Simulation summary

* monoclinic antimony trioxide (Sb$_{2}$O$_{3}$) [P2$_{1}$/m]: r2SCAN+D3(BJ) volume 17.5 Å3/atom [experiment: Sb2O3 (Fd-3m): volume = 17.17 Å³/atom (diffraction)]